PBEsol gives tetragonal ZrSiS [No. 129] a theoretical electronic band gap of 0.0 eV. In the lab, it shows a band gap of 0 eV (tetragonal layered, metallic, no gap).

LDA gives an atomically thin sheet of trigonal TlGaS₂ [No. 156] (layer number N = 1) (remark: doubtful) an EA of 5.7 eV.

AM05 predicts that the (110) orthorhombic Zn₃SO₂ surface [No. 36] (thickness t = 10.2 Å) (remark: doubtful: it includes the strain energy of another functional's geometry) has a surface energy σ of 0.7 J/m².

HSE06@PBE predicts that a (112̄0) slab of α-alane (AlH₃) (thickness t = 11.2 Å) has an EA of 4.5 eV.

PET-OMAD-S (machine-learned potential) gives the (100) orthorhombic SnSi₃ surface [No. 51] (4.0 Å layer with hydrogen surface passivation) an excess energy per unit surface area vs. the bulk and free H₂ molecules of 0.180 J/m².

HSE06 predicts that trigonal Cs₂CoNiCl₆ [No. 164] has a magnetic moment of 0.5 Bohr magnetons per atom.

MACE-MPA-0 (machine-learned potential) predicts that the (112̄0) WC-type NbN surface (thickness t = 7.4 Å) has a surface energy σ of 2.4 J/m².

PBEsol predicts that the (110) orthorhombic ScTaGaAl surface [No. 25] (thickness t = 7.1 Å) has a surface energy σ of 1.6 J/m².